At the r2SCAN level, SrIF (strontium fluoride iodide) [P4/nmm, No. 129] (remark: without LO-TO splitting) shows a highest optical phonon frequency at Γ of 297 cm⁻¹.
According to r2SCAN, Ga3Ba3SbSi2O14 [P321, No. 150] (remark: without LO-TO splitting) has a highest optical phonon frequency at Γ of 997 cm⁻¹.
At the r2SCAN level, Re2WRb4O12 [I-42d, No. 122] (remark: without LO-TO splitting) shows a highest optical phonon frequency at Γ of 1006 cm⁻¹.
At the r2SCAN level, Ba3CdNb2O9 (barium cadmium niobate) [P-3m1, No. 164] (remark: without LO-TO splitting) shows a highest optical phonon frequency at Γ of 817 cm⁻¹.
According to r2SCAN, LiB6C [Amm2, No. 38] (remark: without LO-TO splitting) has a highest optical phonon frequency at Γ of 1501 cm⁻¹.
According to r2SCAN, AlVO4 (aluminium orthovanadate) [I41/a, No. 88] (remark: without LO-TO splitting) has a highest optical phonon frequency at Γ of 875 cm⁻¹.
At the HSE06 level, rhombohedral lithium metaniobate [R3c, No. 161] (remark: without LO-TO splitting) shows a highest optical phonon frequency at Γ of 915 cm⁻¹. Experiment gives LiNbO3 (R-3) a highest zone-centre phonon of 738 cm⁻¹ (powder, Raman scattering).
According to r2SCAN+rVV10, AuK3Po2 [R-3c, No. 167] (remark: without LO-TO splitting) has a highest optical phonon frequency at Γ of 165 cm⁻¹.
According to r2SCAN, Bi2YO4Cl [P4/mmm, No. 123] (remark: without LO-TO splitting) has a highest optical phonon frequency at Γ of 549 cm⁻¹.
According to r2SCAN, TiNd2N2S2 [Fmm2, No. 42] (remark: without LO-TO splitting) has a highest optical phonon frequency at Γ of 544 cm⁻¹.
At the r2SCAN level, CaSiO3 (monocalcium silicate) [Cmcm, No. 63] (remark: without LO-TO splitting) shows a highest optical phonon frequency at Γ of 1175 cm⁻¹.
According to HSE06+D3, ordered Sn0.5Si0.5 [P63mc, No. 186] (remark: without LO-TO splitting) has a highest optical phonon frequency at Γ of 369 cm⁻¹.
According to r2SCAN+rVV10, Ba2NH (barium hydride nitride) [R-3m, No. 166] (remark: without LO-TO splitting) has a highest optical phonon frequency at Γ of 826 cm⁻¹.
According to r2SCAN+rVV10, AgC2N3 [Cmcm] (remark: without LO-TO splitting) has a highest optical phonon frequency at Γ of 2389 cm⁻¹.
At the r2SCAN level, CaTaO4H [Pc, No. 7] (remark: without LO-TO splitting) shows a highest optical phonon frequency at Γ of 3310 cm⁻¹.
According to r2SCAN, SmBiV2O8 [I-4m2] (remark: without LO-TO splitting) has a highest optical phonon frequency at Γ of 938 cm⁻¹.